At the rVV10 level, W2MoS6 in P3m1 (-1.5% isotropic strain within the (0001) plane) shows a lowest optical phonon frequency at Γ (imaginary shown as negative) of 20.41 cm^-1.
At the rigid-ion Morse (force field) level, Mg2ZnO3 in P3m1 (+1.6% (0001) biaxial strain, out-of-plane dimension fixed) shows a total energy per atom referenced to zero strain of 5.621 meV per atom and a direction-averaged in-plane stress σip (positive for tension) of 4.535 GPa.
At the PET-OMat-S (machine-learned potential) level, rutile TiO2 in P42/mnm (-3% biaxial strain in the (001) plane) shows a V/N of 10.3 A^3/atom. When unstrained TiO2 (P42/mnm) is measured, the volume is 10.40 Å³/atom (diffraction).
At the GGA-PBE level, SrCaTiSnO6 in Pmmm (pressurized to 2.5 GPa) shows a V/N of 12.6 A^3/atom.
At the r²SCAN level, YScAl2O6 in I-42m shows a lowest optical phonon frequency at Γ (imaginary shown as negative) of -238.7 cm^-1.
At the GGA-PBEsol level, Hg2Zn3S4Se in Imm2 shows a conduction-band effective mass of 0.07 m₀.
At the PBE0@PBE level, ordered Sn0.5Ge0.5O2 in Cmmm shows a calculated band gap of 3.49 eV.
At the MACE-MPA-0 (machine-learned potential) level, ordered RuGe0.25Si0.75 in R3 shows an enthalpy of formation of -0.56 eV per atom.
At the GFN1-xTB (tight binding) level, WSSe in P-3m1 (+2% (0001) biaxial strain, out-of-plane dimension fixed) shows a hole effective mass mh* harmonically averaged over directions of 0.715 m₀, a total energy per atom referenced to zero strain of 9.604 meV per atom and a direction-averaged in-plane stress σip (positive for tension) of 4.132 GPa.
At the PET-OMat-S (machine-learned potential) level, Pb7S4Se3 in R3m shows a V/N of 28.3 A^3/atom.
At the PBE0@PBE level, ordered Mg0.5Hg0.5S5 in C2/m shows a calculated band gap of 1.54 eV.
According to LDA, Si2CO6 in C2 has a hole effective mass mh* harmonically averaged over directions of 2.783 m₀.
At the PET-MAD-S 1.6 (machine-learned potential) level, ordered Ga0.5In0.5Bi in P3m1 shows a K0 of 37 GPa.
At the GGA-PBEsol level, Al4PAsSb2 in Cm (+2% biaxial strain in the (100) plane) shows a longest As–X distance (X = first-shell neighbor) of 2.587 Å and an εzz (z normal to the (100) plane) of -1.063 %.
At the GGA-PBE level, an ultrathin sheet of GeSb2Te4 (biaxial strain ε∥ = +2%) shows an average nearest-neighbor distance of 3.003 Å, a thickness d from the bottommost to the topmost atom of 10.93 Å, a shortest Ge–X distance (X in the first shell) of 2.857 Å and a longest Ge–X distance (X = first-shell neighbor) of 2.857 Å.
According to r2SCAN+D3(BJ), an ultrathin sheet of GaS (using the GaSe cell parameters) has an electron affinity of 4.30 eV.
At the AM05 level, an ultrathin sheet of MoSe2 shows an E_vac − E_VBM of 5.42 eV.
At the GGA-PBE level, LuTaO4 in P-4m2 shows an enthalpy of formation of -3.07 eV per atom.
According to PET-OMat-S (machine-learned potential), Nb3AlC2 in P63/mmc has an enthalpy of formation of -0.55 eV per atom.
At the GGA-PBEsol level, tetragonal CsO2 (-1.2% isotropic strain within the (001) plane) shows an a of 4.271 Å, a c-axis lattice parameter of 7.158 Å, a theoretical density of 4.193 g/cm3, an average nearest-neighbor distance of 1.862 Å, a shortest Cs–X distance (X in the first shell) of 2.910 Å and a longest Cs–X distance (X = first-shell neighbor) of 3.094 Å. As measured, unstrained CsO2 (I4/mmm) has a density of 3.77 g/cm³ (292 K, pycnometry in toluene). As measured, unstrained CsO2 (tetragonal, I4/mmm) has a = 6.293 Å.
According to LDA, TiMoSe2Te2 in P-6m2 has an electronic DOS in a window of about ±0.2 eV centered on the Fermi energy of 0.533 states/eV per atom.
At the vdW-DF-C09 level, IrCo2Ni in Pmm2 shows a total magnetic moment per atom of 1.03 Bohr magnetons per atom.
At the LDA level, PbSnSSe in Pmm2 (-1.5% isotropic strain within the (001) plane) (remark: without LO-TO splitting) shows an ω_max(Γ) of 151 cm^-1.
According to LDA, GeBi3SbS7 in P3m1 (remark: doubtful) has a hole effective mass mh* harmonically averaged over directions of 0.571 m₀.